* Mo2VReS8 [Pmm2, no. 25]: r2SCAN+D3(BJ) a 3.183 angstrom, cell parameter along the b axis 11.87 angstrom, cell parameter along the c axis 5.489 angstrom, D_calc 5.487 g cm⁻³, nearest-neighbor distance averaged over all atoms 2.366 angstrom, d_min(Mo–first shell) 2.383 angstrom
* M'-YTaO4 [P2/c], +2.25% shear strain between [010] and [100]: GGA-PBE calculated energy gap 4.04 eV; vs experiment: YTaO4 (P2/c): optical gap 5.1 eV (at an unstated temperature, from absorption and luminescence, on a powder)
* ZrO2 [P4_2/nmc, no. 137]: mBJ (remark: doubtful) directionally averaged hole effective mass (harmonic mean) 1.566 m₀
* Mo3ReS5Se3 [P3m1, no. 156], ε_[1-100] = +3%, uniaxial: PBE+D3(BJ) electronic DOS in a window of about ±0.4 eV centered on the Fermi energy 0.238 states/eV per atom, spin polarization around the Fermi energy 14.08 %, maximum local spin moment 0.296 μB, energy difference ΔE with respect to the unstrained lattice 6.927 meV per atom, uniaxial stress σ (positive in tension) 3.983 GPa
* IrAg2CuAl2 [P-4m2, no. 115], P = 16 GPa: GGA-PBEsol electronic DOS in a window of about ±0.2 eV centered on the Fermi energy 0.314 states/eV per atom
* Cr3Mn3Ir2 [P-6m2, no. 187]: DFT-LDA calculated energy gap 0.00 eV
* TaW2Mo2 [C2/m, no. 12], under biaxial strain of +1.6% in the (001) plane, other dimensions fixed: PET-OMat-S (machine-learned potential) energy difference ΔE with respect to the unstrained lattice 14.40 meV per atom, average in-plane stress (tensile positive) 8.516 GPa
* MoSSe, freestanding sheet: r2SCAN meta-GGA (remark: without LO-TO splitting) maximum zone-center phonon frequency (no LO-TO splitting) 441 cm⁻¹
* ordered TiSi0.5Ge0.5 [C2/m, no. 12], under biaxial strain of -3.6% in the (010) plane, other dimensions fixed: MACE-MPA-0 (machine-learned potential) energy difference ΔE with respect to the unstrained lattice 42.05 meV per atom, average in-plane stress (tensile positive) -13.20 GPa
* Ag2SnMn3O8 [Cmc2_1, no. 36]: PBE+U calculated lowest unoccupied minus highest occupied band energy on the Brillouin-zone sampling grid (can exceed the band gap, 0 if smaller than 0.1 eV) 0.17 eV
* FeMnNiPt [P4/mmm]: MACE-MPA-0 (machine-learned potential) minimum optical phonon frequency ω_min at the Γ point (imaginary modes negative) 103.1 cm⁻¹
* Na5FeF8 [R-3m, no. 166]: PBE+U net magnetic moment μ 0.36 μ_B/atom